Simulation summary

Experiment gives Hg2SO4 (P2/c) a volume of 16.61 Å³/atom (diffraction).
Q: What does r2SCAN+rVV10 give for Hg2SO4 (space group P2/c)?
A: The volume is 16 Å³ per atom.

Task: estimate the r2SCAN+U result for iron(II) metasilicate orthopyroxene.
Answer: theoretical least direct gap 2.66 eV